Calculated properties

Calculations on α-tetrathiafulvalene (C6H4S4) in P21/c with r²SCAN+D3(BJ) yield a volume of 13.5 Å³/atom. When it is measured, the volume is 14.38 Å³/atom (290 K, diffraction).
With r²SCAN+SOC, we obtain for Ba4Ga in I4/m a volume of 51.2 Å³/atom.
With MACE-MPA-0 (machine-learned potential), we obtain for InGaMgO4 in R3m a volume of 12.1 Å³/atom.
With DFT-PBEsol, we obtain for orthorhombic LaZn2GaAl in No. 44 a volume of 19.1 Å³/atom.